DFT results

crystal & symmetry & measured & functional & volume per atom [Å3/atom] \\
\hline
Ni$_2$Y$_3$La$_2$ & #12 & - & DFT-r2SCAN & 27.2 \\
C$_5$H$_6$N$_2$S & #15 & volume = 10.63 Å³/atom (293 K, diffraction) & r2SCAN+rVV10 & 10.0 \\